Calculated properties

ZrAsBr [P3m1, no. 156], ultrathin sheet, 3L by vdW-DF-cx (remark: doubtful) -> valence band maximum below the vacuum level 6.11 eV
WSeTe, P dopant on a Se site in a sheet, sublattice concentration 1/12 by HSE06 (remark: doubtful) -> valence band maximum below the vacuum level 5.63 eV
Hf3Se5S, Te dopant on a S site in a sheet, sublattice concentration 1/4 by r2SCAN -> valence band maximum below the vacuum level 5.93 eV
SnGeSe4 [C2/m, no. 12], ultrathin sheet, 1-layer by PBE+D3(BJ) -> valence band maximum below the vacuum level 5.72 eV
alpha-Ga2O3 (0001), thickness t = 6.7 Å by AM05 -> valence band maximum below the vacuum level 7.16 eV
SiGe (010) [Amm2, no. 38], 5.9 Å slab, dangling bonds saturated with H by LDA -> valence band maximum below the vacuum level 4.80 eV
C [Fd-3m], (111) surface, 10.3 Å film, hydrogen-capped by PBE -> valence band maximum below the vacuum level 3.59 eV
InSb (110), thickness t = 9.4 Å by TPSS -> valence band maximum below the vacuum level 4.57 eV; vs expt.: ionisation energy 4.84 eV (single crystal, (110) face, 1x1 surface)
rocksalt AgCl (001), thickness t = 10.9 Å by r2SCAN -> valence band maximum below the vacuum level 5.77 eV; vs expt.: AgCl (Fm-3m): ionisation energy 6 eV (photoemission threshold)
YTaO4 (100) [I-4m2, no. 119], thickness t = 6.0 Å by PBE -> valence band maximum below the vacuum level 5.60 eV
GaAlSbBi (11-20) [R3m, no. 160], thickness t = 6.7 Å by HSE06+D3(BJ) -> valence band maximum below the vacuum level 4.75 eV
InTe [R3m, no. 160], ultrathin sheet, 2L by vdW-DF-cx (remark: doubtful) -> valence band maximum below the vacuum level 5.15 eV
Pt2SSe3 [Pm, no. 6], ultrathin sheet, 2L by rev-vdW-DF2 (remark: doubtful) -> valence band maximum below the vacuum level 5.52 eV
phenacite-type Ge3N4 (0001), thickness t = 6.2 Å by PBE0@PBE -> valence band maximum below the vacuum level 7.39 eV
zincblende BP (110), thickness t = 20.8 Å by rev-vdW-DF2 -> valence band maximum below the vacuum level 5.68 eV
Cd2Zn2S3Te (11-20) [P3m1, no. 156], thickness t = 4.0 Å by PBEsol -> valence band maximum below the vacuum level 6.03 eV
cotunnite-type BaH2 (001), thickness t = 11.6 Å by PBE -> valence band maximum below the vacuum level 3.68 eV
ferroelectric LiTaO3 (11-20), thickness t = 5.2 Å by PBE -> valence band maximum below the vacuum level 6.31 eV
LaSO (110) [Cmce, no. 64], thickness t = 5.4 Å by PBEsol -> valence band maximum below the vacuum level 3.99 eV
ZnGa2S4, sheet by LDA -> valence band maximum below the vacuum level 5.40 eV
Ga2AlP2Sb (11-20) [P3m1, no. 156], thickness t = 6.1 Å by HSE03 -> valence band maximum below the vacuum level 5.42 eV
Ge2SSe [Pmc21, no. 26], ultrathin sheet, 2L by LAK (remark: doubtful) -> valence band maximum below the vacuum level 4.85 eV; vs expt.: Ge2SSe (alloy, Pnma): ionisation energy 5.6 eV (XPS)
InGaN2 (010) [Cm, no. 8], thickness t = 5.0 Å by PW91 -> valence band maximum below the vacuum level 5.26 eV
InN (10-10), thickness t = 6.2 Å by rSCAN -> valence band maximum below the vacuum level 5.44 eV